anatase TiO2 (I41/amd), +0.75% uniaxial strain along [100] by Buckingham (force field) -> E_strained − E_unstrained 0.777 meV per atom, uniaxial stress (tension positive) 2.884 GPa
Zn4HfAg (P6/mmm) by r2SCAN+D3(BJ)-ATM -> formation energy from the elements -0.15 eV atom⁻¹
Bi2InO4Br (P4/mmm) by MACE-MPA-0 (machine-learned potential) (remark: without LO-TO splitting) -> maximum zone-center phonon frequency (no LO-TO splitting) 533 1/cm
In2AuSrGe (I4mm), +0.5% uniaxial strain along [110] by HSE06 -> cell volume per atom 24.8 Å³/atom
Ta3B4 (Immm) by PBEsol -> average DOS within approximately ±0.2 eV of the Fermi level 0.264 states/eV per atom
AgRh2Y3 (P4/mmm) by r2SCAN -> c-axis resistivity–mean free path product 15.61 10⁻¹⁶ Ω m²
TlCsI2 (R3m) by LDA (remark: doubtful) -> hole effective mass (harmonic mean over directions) 1.183 m0
ordered Mg0.4Cd0.2Zn0.4Te (I-4m2) by PBEsol -> formation energy from the elements -0.55 eV atom⁻¹
antiperovskite HgMn3N by HSE06 (remark: not the ground state) -> formation energy from the elements -0.26 eV atom⁻¹
ordered Hg0.5Zn0.5S0.5Se0.5 (R3m), -1.5% biaxial strain in the (0001) plane, other dimensions held by PET-OMAD-S (machine-learned potential) -> softest optical mode frequency at q = 0 (negative if unstable) 20.04 1/cm
CsCl-type CsH (Pm-3m) by r2SCAN -> calculated minimum vertical band gap 3.183 eV [experiment: CsH (Fm-3m): band gap 4.4 eV (at zero pressure)]
AlGaTi (P-6m2), on the lattice of ScGaAl by LDA -> average DOS within approximately ±0.2 eV of the Fermi level 0.771 states/eV per atom, Fermi-surface average of v_F 3.242 10⁵ m/s
WC-type ZrTe, +2.4% biaxial strain in the (10-10) plane, other dimensions held by r2SCAN (remark: without LO-TO splitting) -> maximum zone-center phonon frequency (no LO-TO splitting) 188 1/cm
GaIn2SbAs2 (Imm2) by r2SCAN -> mass density 5.537 g/cm^3, mean nearest-neighbour (NN) spacing 2.556 Å, lattice parameter a 4.326 Å, lattice constant b 12.91 Å, c lattice constant 6.135 Å, mean bond length between the Sb site and its 4 nearest neighbours 2.737 Å
ZrMgN2 (R-3m), -3% biaxial strain in the (0001) plane, other dimensions held by r2SCAN -> mean nearest-neighbour (NN) spacing 2.198 Å, shortest Zr–neighbor distance in the first coordination shell 2.188 Å, d_max from Zr to its first coordination shell 2.188 Å
BeTa (Cmcm) by PBEsol -> electrical resistivity at 300 K 24.8 μΩ·cm
MnV2Hf (Immm) by r2SCAN+rVV10 -> average DOS within approximately ±0.4 eV of the Fermi level 0.972 states/eV per atom
Hf2CSn MAX phase by r2SCAN -> lattice parameter a 3.334 Å, c lattice constant 14.39 Å, mass density 11.69 g/cm^3, mean nearest-neighbour (NN) spacing 2.475 Å, shortest Hf–neighbor distance in the first coordination shell 2.281 Å, d_max from Hf to its first coordination shell 2.281 Å [experiment: a = 3.32, c = 14.38 Å (MAX phase), density 11.8 g/cm³ (theoretical density from lattice parameters)]
Ag2Au (Immm) by r2SCAN -> aggregate shear-wave velocity V_S 1.510 km s⁻¹, Debye temperature from elastic constants 196.1 K
PbSi4C2Ge3 (Imm2) by HSE06 (remark: without LO-TO splitting) -> maximum zone-center phonon frequency (no LO-TO splitting) 869 1/cm
HgTe (P42/mnm) by optPBE-vdW (remark: without LO-TO splitting) -> maximum zone-center phonon frequency (no LO-TO splitting) 127 1/cm [experiment: HgTe (zinc blende, F-43m): highest zone-centre phonon 116 cm⁻¹ (film, 1.5 K, resonant Raman scattering)]
CuNi7 (Fm-3m) by MACE-MPA-0 (machine-learned potential) -> cell volume per atom 11.0 Å³/atom
AlBaSb2O8 (P-3m1) by MACE-MPA-0 (machine-learned potential) -> formation energy from the elements -1.85 eV atom⁻¹
AlFe2Mn (Fm-3m) by PBEsol+DMFT (remark: not the ground state) -> calculated energy band gap 0.00 eV